DFT results

According to LDA, Ir2MoZrSi2 (Pmn2_1) has a computed electronic band gap of 0.00 eV.
According to PBE, the (11-20) surface plane of CdPbSSe (R3m) (10.6-Å-thick slab) has a computed electronic band gap of 1.63 eV.
At the HSE06@PBE level, the (100) surface of ZrO2 (Pca21) (5.2 Å film) shows a computed electronic band gap of 5.67 eV. In experiments on bulk ZrO2 (phase not stated), the band gap is 5.8 eV (indirect).
At the HSE06@PBE level, WMo3TeS4Se3 (Pm) shows a computed electronic band gap of 1.27 eV.
According to HSE06@PBE, the (100) surface plane of lithium calcium germanate (I-42m) (12.8-Å-thick slab) has a computed electronic band gap of 5.34 eV.
At the r2SCAN level, the (11-20) surface plane of SnCdSb2 (R3m) (4.6-Å-thick slab) shows a computed electronic band gap of 0.86 eV.
At the HSE06 level, the (110) surface plane of Al3PN2 (Cmc2_1) (5.0-Å-thick slab) shows a computed electronic band gap of 2.87 eV.
At the BLYP+D3 level, the (11-20) surface of CaZnO2 (R-3m) (8.0 Å film) shows a computed electronic band gap of 1.47 eV.
According to HSE06@PBE, the (010) surface plane of ordered In0.4Ga0.2Al0.4P (Cm) (8.0-Å-thick slab) has a computed electronic band gap of 2.14 eV.
According to HSE06@PBE, ordered Al0.25Ga0.75Te0.25Se0.25S0.5 (P1) has a computed electronic band gap of 2.08 eV.
At the HSE06 level, MgHg2S2Se (P3m1) shows a computed electronic band gap of 0.79 eV.
At the LDA level, a freestanding sheet of NbYSe4 (P2/m) (1L nanosheet) shows a computed electronic band gap of 0.00 eV.
According to HSE06@PBE, the (11-20) surface plane of ordered KBeAs0.5P0.5 (P-6m2) (7.6-Å-thick slab) has a computed electronic band gap of 2.31 eV.
According to r2SCAN, the (10-10) surface plane of Ag3Li (P6_3/mmc) (9.8-Å-thick slab) has a computed electronic band gap of 0.00 eV.
According to PBEsol, the (11-20) surface of SrMn2P2 (P-3m1) (5.7 Å film) has a computed electronic band gap of 0.00 eV.
According to PBE, the (010) surface plane of o-zirconium ruthenium phosphide (3.9-Å-thick slab) has a computed electronic band gap of 0.00 eV. Experimentally, bulk ZrRuP (Pnma) has a band gap of 0 eV (a metal, no gap).
At the GLLB-SC level, a freestanding sheet of ordered Hf0.5Zr0.5Se2 (C2/m) (N = 2 layers) shows a computed electronic band gap of 0.99 eV.
At the PBE level, the (010) surface plane of InCsTe3 (P2_1/c) (6.6-Å-thick slab) shows a computed electronic band gap of 1.64 eV.
At the PBE level, the (11-20) surface plane of SnPb4Se5 (R-3m) (6.4-Å-thick slab) shows a computed electronic band gap of 0.00 eV.
According to GW (G0W0 from PBE), ordered AlAs0.4P0.2Sb0.4 (C2) has a computed electronic band gap of 1.75 eV.
At the r²SCAN+rVV10 level, the (11-20) surface plane of WTaC (P3m1) (6.1-Å-thick slab) shows a computed electronic band gap of 0.00 eV.
According to HSEsol, scandium oxysulphide (I4/mmm) has a computed electronic band gap of 2.68 eV.
At the HSE06@PBE level, CsCl-type caesium bromide (Pm-3m) shows a computed electronic band gap of 5.75 eV. Experiment gives CsBr (Pm-3m) a band gap of 7.3 eV.
At the PBEsol level, the (11-20) surface plane of ordered Mg0.5Hg0.5Se0.5Te0.5 (R3m) (8.9-Å-thick slab) shows a computed electronic band gap of 1.27 eV.
At the r²SCAN+D3(BJ) level, LiZrTa (P63/mmc) shows a computed electronic band gap of 0.00 eV.
At the PBEsol level, MgGaInO4 (R3m) shows a computed electronic band gap of 2.08 eV.
At the PBEsol level, the (100) surface plane of ordered Ge0.5Si0.5O2 (Pmn2_1) (5.6-Å-thick slab) shows a computed electronic band gap of 2.78 eV.
According to PBE, ordered Zr0.5Ti0.5NCl (Pmm2) has a computed electronic band gap of 0.94 eV.
According to HSE06@PBE, ordered Na2Mo0.5W0.5O4 (F-43m) has a computed electronic band gap of 6.42 eV.
At the PBE level, the (101) surface plane of strontium iron arsenide (I4/mmm) (3.8-Å-thick slab) (remark: doubtful) shows a computed electronic band gap of 0.26 eV.
At the HSE06 level, thiospinel copper cobalt sulfide shows a computed electronic band gap of 0.00 eV. Experiment gives it a band gap of 0 eV (a metal, no gap).
At the LDA level, the (11-20) surface plane of Sn2Mg2As3 (R3m) (6.1-Å-thick slab) shows a computed electronic band gap of 0.00 eV.